Simulation summary

BeBa2N2 (space group I4/mmm) by DFT (r2SCAN) -> ρ 5.06 g cm⁻³, decomposition energy ΔE_d (compound minus competing phases) 30 meV/atom, E_coh 4.35 eV atom⁻¹
CuMnTeO6 (space group Pc) by r2SCAN+U -> G-modulus 86 GPa, Young's modulus 224 GPa
TiFeCoGe (space group F-43m) by the RPA on formation and cohesion (on r2SCAN's orbitals) -> cohesive energy E_coh from ACFDT-RPA 4.57 eV atom⁻¹
C5H8S2 (space group P2_1/c) by r2SCAN+D4 -> bulk modulus B_0 11 GPa
beta′-Mo3Gd2O12 by r2SCAN+U -> average volume per atom 17.1 Å³ per atom [experiment: volume = 17.03 Å³/atom (diffraction)]
ZrP2Se6 (space group P4_2/m) by DFT (r2SCAN) -> E_f -0.60 eV atom⁻¹
RuCs2O4 (space group Pnma) by DFT (r2SCAN) -> E_f -1.51 eV atom⁻¹
franklinite (Fe2ZnO4) by hybrid DFT (HSE06) -> E_f -1.70 eV atom⁻¹ [experiment: formation enthalpy = -1188 kJ/mol (298.15 K, assessed experimental thermochemistry)]
Ta2ZrC2(10-1) (space group C2/c) by DFT (r2SCAN) -> surface energy σ 2.00 J/m²
BiTlNa2 (space group Fm-3m) by r2SCAN with spin-orbit coupling -> energy gap at the r²SCAN level with spin–orbit interaction 0.00 eV
Y2S3 (space group R-3c) by the RPA on formation and cohesion (on r2SCAN's orbitals) -> ΔE_f^RPA -2.40 eV atom⁻¹, cohesive energy E_coh from ACFDT-RPA 5.75 eV atom⁻¹ [experiment: Y2S3 (P21/m): formation enthalpy = -1180 kJ/mol (298 K), cohesive energy = 5.91 eV per atom (heats of formation)]
NiVTa(113) (space group Amm2), no spin by DFT (r2SCAN) -> surface energy σ 2.92 J/m²